First-principles data

corundum-type Ti<sub>2</sub>O<sub>3</sub>, (0001)-plane biaxial strain: +1% by DFT (PBEsol) → lattice parameter along the a axis 5.095 Å, cell parameter along the c axis 13.74 Å, density 4.635 g/cc, avg. NN distance r<sub>NN</sub> 2.008 Å, minimum first-shell distance around O 2.008 Å, longest O–X distance (X = first-shell neighbor) 2.063 Å [experimental value: unstrained Ti2O3 (corundum type, R-3c): a = 5.148, c = 13.63 Å; unstrained Ti2O3 (trigonal, R-3c): density 4.6 g/cm³]
orthorhombic Pb<sub>4</sub>S<sub>3</sub>Se (space group Pmmm), (001)-plane biaxial strain: -3.6% by DFT (r2SCAN) → lattice parameter along the a axis 4.108 Å, b 5.811 Å, cell parameter along the c axis 8.771 Å, density 7.961 g/cc, avg. NN distance r<sub>NN</sub> 2.906 Å, minimum first-shell distance around S 2.906 Å
SnGeO4 (space group P-421m) by DFT (PBEsol) → lattice parameter along the a axis 4.598 Å, cell parameter along the c axis 6.109 Å, density 6.566 g/cc, avg. NN distance r<sub>NN</sub> 1.926 Å
monoclinic SiGeN<sub>2</sub>O (space group Cc) by DFT (PBE) → lattice parameter along the a axis 9.210 Å, b 5.687 Å, cell parameter along the c axis 5.030 Å, density 3.649 g/cc, avg. NN distance r<sub>NN</sub> 1.707 Å, conventional unit-cell parameter β 90.71 deg
monoclinic HfZrTi<sub>2</sub>O<sub>8</sub> (space group Pm), uniaxially strained by -1.5% along [010] by DFT (PBEsol) → lattice parameter along the a axis 5.624 Å, b 3.302 Å, cell parameter along the c axis 7.226 Å, density 6.485 g/cc, avg. NN distance r<sub>NN</sub> 1.976 Å, minimum first-shell distance around O 1.912 Å
hexagonal SiC (space group P6<sub>3</sub>mc), initial structure: P63mc, variant 1 by DFT (PBE) → lattice parameter along the a axis 3.095 Å, cell parameter along the c axis 40.50 Å, density 3.172 g/cc, avg. NN distance r<sub>NN</sub> 1.895 Å, min. NN distance for Si 1.894 Å [experimental value: SiC (moissanite, P63mc): density 3.22 g/cm³ (synthetic)]
orthorhombic AuCu (space group Amm2) by DFT (PBEsol) → lattice parameter along the a axis 2.758 Å, b 2.716 Å, cell parameter along the c axis 8.190 Å, density 14.10 g/cc, avg. NN distance r<sub>NN</sub> 2.611 Å [experimental value: AuCu (tetra-auricupride, P4/mmm): density 15.03 g/cm³]
cubic GaAlAs<sub>2</sub> (space group F-43m) by DFT (PBEsol) → lattice parameter along the a axis 11.35 Å, density 4.484 g/cc, avg. NN distance r<sub>NN</sub> 2.455 Å
hcp Zn (space group P6<sub>3</sub>/mmc), uniaxially strained by -2% along [0001] by DFT (PBEsol) → lattice parameter along the a axis 2.618 Å, cell parameter along the c axis 4.701 Å, density 7.779 g/cc, avg. NN distance r<sub>NN</sub> 2.618 Å, minimum first-shell distance around Zn 2.618 Å, longest Zn–X distance (X = first-shell neighbor) 2.795 Å [experimental value: unstrained Zn (hcp, P63/mmc): a = 2.665, c = 4.947 Å (298 K); unstrained Zn (hexagonal close-packed, P63/mmc): density 7.14 g/cm³]
Mo<sub>2</sub>SeTe<sub>3</sub>, nanosheet, uniaxial strain of +1% in the sheet plane, transverse to the shortest primitive vector by DFT (PBEsol) → lattice parameter along the a axis 3.421 Å, b 5.990 Å, avg. NN distance r<sub>NN</sub> 2.613 Å, thickness excluding van der Waals radii 3.665 Å, minimum first-shell distance around Se 2.528 Å, longest Se–X distance (X = first-shell neighbor) 2.531 Å
Cu2SeBr2 (space group Pmmm) by rev-vdW-DF2 (remark: doubtful) → lattice parameter along the a axis 3.703 Å
monoclinic Ag<sub>3</sub>Cu<sub>2</sub>Cl<sub>5</sub> (space group C2/m) by DFT (PBEsol) → lattice parameter along the a axis 13.16 Å, b 4.107 Å, cell parameter along the c axis 8.875 Å, density 4.925 g/cc, avg. NN distance r<sub>NN</sub> 2.392 Å, conventional unit-cell parameter β 118.0 deg
HfTaTi2Si4 (space group Pmmm) by DFT (PBE) → lattice parameter along the a axis 3.674 Å, b 4.517 Å, cell parameter along the c axis 7.585 Å, density 7.487 g/cc, avg. NN distance r<sub>NN</sub> 2.627 Å
orthorhombic MnFe<sub>2</sub>Pt (space group Pmm2), (100)-plane biaxial strain: +3% by DFT (PBE) → lattice parameter along the a axis 2.943 Å, b 4.285 Å, cell parameter along the c axis 8.591 Å, density 11.09 g/cc, avg. NN distance r<sub>NN</sub> 2.568 Å, minimum first-shell distance around Fe 2.510 Å
ScNbN2I2 (space group P-6m2) by DFT (PBEsol) → lattice parameter along the a axis 3.535 Å, cell parameter along the c axis 10.69 Å, density 6.023 g/cc, avg. NN distance r<sub>NN</sub> 2.268 Å
rhombohedral Ag<sub>3</sub>BO<sub>3</sub> (space group R-3c), (0001)-plane biaxial strain: +0.75% by DFT (PBE) → lattice parameter along the a axis 9.899 Å, cell parameter along the c axis 14.19 Å, density 6.329 g/cc, avg. NN distance r<sub>NN</sub> 1.715 Å, minimum first-shell distance around Ag 2.149 Å, longest Ag–X distance (X = first-shell neighbor) 2.150 Å [experimental value: unstrained Ag3BO3 (R-3c): a = 9.878, c = 13.512 Å (diffraction)]
tetragonal Zr<sub>5</sub>MnSb<sub>9</sub> (space group P4/n) by DFT (PBE) → lattice parameter along the a axis 9.032 Å, cell parameter along the c axis 8.710 Å
tetragonal ScAlN<sub>2</sub> (space group P4/mmm), (110)-plane biaxial strain: -1% by DFT (PBE) → lattice parameter along the a axis 3.058 Å, cell parameter along the c axis 4.308 Å, density 4.121 g/cc, avg. NN distance r<sub>NN</sub> 2.144 Å, minimum first-shell distance around N 2.144 Å, longest N–X distance (X = first-shell neighbor) 2.180 Å
rocksalt TbSe (space group Fm-3m) by DFT (PBEsol) → lattice parameter along the a axis 5.740 Å, density 8.357 g/cc, avg. NN distance r<sub>NN</sub> 2.870 Å [experimental value: a = 5.741 Å (NaCl type)]
rhombohedral HfTaSi<sub>2</sub> (space group R-3m), uniaxially strained by +1% along [11-20] by DFT (PBEsol) → lattice parameter along the a axis 3.663 Å, cell parameter along the c axis 18.02 Å, density 9.822 g/cc, avg. NN distance r<sub>NN</sub> 2.579 Å, minimum first-shell distance around Hf 2.636 Å, longest Hf–X distance (X = first-shell neighbor) 2.638 Å
Sc2MnSe4 (space group Fd-3m) by DFT (PBEsol) → lattice parameter along the a axis 10.96 Å, density 4.643 g/cc, avg. NN distance r<sub>NN</sub> 2.535 Å, minimum first-shell distance around Sc 2.684 Å, longest Sc–X distance (X = first-shell neighbor) 2.684 Å [experimental value: a = 11.11 Å (spinel)]
Pd3As (space group I-4), +2% biaxial strain in the (001) plane by DFT (r2SCAN) → lattice parameter along the a axis 10.28 Å, cell parameter along the c axis 4.712 Å, density 10.53 g/cc, avg. NN distance r<sub>NN</sub> 2.500 Å, minimum first-shell distance around As 2.488 Å, longest As–X distance (X = first-shell neighbor) 2.766 Å [experimental value: unstrained Pd3As (I-4): a = 9.974, c = 4.822 Å (X-ray diffraction); unstrained Pd3As (tetragonal, I-4): density 10.88 g/cm³ (synthetic)]
VAsBr (space group P3m1), -2% uniaxial strain along [1-100] by PBE+D3(BJ) → lattice parameter along the a axis 3.284 Å, cell parameter along the c axis 6.094 Å, density 5.938 g/cc, avg. NN distance r<sub>NN</sub> 2.495 Å, minimum first-shell distance around As 2.481 Å, longest As–X distance (X = first-shell neighbor) 2.482 Å
hexagonal SiSn (space group P6<sub>3</sub>mc), uniaxially strained by +2% along [1-100] by DFT (PBEsol) → lattice parameter along the a axis 4.283 Å, cell parameter along the c axis 6.938 Å, density 4.479 g/cc, avg. NN distance r<sub>NN</sub> 2.600 Å, minimum first-shell distance around Sn 2.600 Å, longest Sn–X distance (X = first-shell neighbor) 2.614 Å
AgCu3Ni2Sn2 (space group R3m), at 5 GPa by DFT (PBE) → lattice parameter along the a axis 4.317 Å, cell parameter along the c axis 21.22 Å, density 9.502 g/cc, avg. NN distance r<sub>NN</sub> 2.582 Å, minimum first-shell distance around Sn 2.579 Å, longest Sn–X distance (X = first-shell neighbor) 3.184 Å
Ga2SeS (space group P3m1) by PBE+D3(BJ) → lattice parameter along the a axis 3.695 Å, cell parameter along the c axis 31.26 Å, density 4.502 g/cc, avg. NN distance r<sub>NN</sub> 2.417 Å, minimum first-shell distance around S 2.380 Å, longest S–X distance (X = first-shell neighbor) 2.380 Å
Hf3Cr2Sn6 (space group Pmmn) by DFT (PBE) → lattice parameter along the a axis 5.868 Å, b 8.603 Å, cell parameter along the c axis 9.347 Å
tetragonal HfTa<sub>2</sub>Nb<sub>2</sub>N<sub>5</sub> (space group I4mm), (001)-plane biaxial strain: -0.8% by DFT (PBEsol) → lattice parameter along the a axis 3.072 Å, cell parameter along the c axis 22.40 Å, density 12.51 g/cc, avg. NN distance r<sub>NN</sub> 2.173 Å, minimum first-shell distance around Nb 2.179 Å, longest Nb–X distance (X = first-shell neighbor) 2.387 Å
orthorhombic AlBN<sub>2</sub> (space group Pmm2), under 1 GPa by r2SCAN+D3(BJ) → lattice parameter along the a axis 2.745 Å, b 6.626 Å, cell parameter along the c axis 9.922 Å, density 2.422 g/cc, avg. NN distance r<sub>NN</sub> 1.541 Å, minimum first-shell distance around N 1.415 Å
monoclinic Y<sub>2</sub>Sc<sub>2</sub>AlInN<sub>6</sub> (space group P2/m), (001)-plane biaxial strain: -3% by DFT (r2SCAN) → lattice parameter along the a axis 5.506 Å, b 3.197 Å, cell parameter along the c axis 8.025 Å, density 5.801 g/cc, avg. NN distance r<sub>NN</sub> 2.237 Å, minimum first-shell distance around N 2.158 Å
orthorhombic HfTiSi<sub>2</sub> (space group Cmmm) by DFT (PBE) → lattice parameter along the a axis 3.779 Å, b 4.517 Å, cell parameter along the c axis 7.592 Å, density 7.240 g/cc, avg. NN distance r<sub>NN</sub> 2.644 Å
B-Nb2O5 (space group C2/c) by DFT (PBEsol) → lattice parameter along the a axis 12.79 Å, b 4.882 Å, cell parameter along the c axis 5.545 Å, density 5.265 g/cc, avg. NN distance r<sub>NN</sub> 1.862 Å, conventional unit-cell parameter β 104.4 deg [experimental value: a = 12.73 Å (crystal structure determination, on the paper's own axes), density 5.29 g/cm³ (B, X-ray)]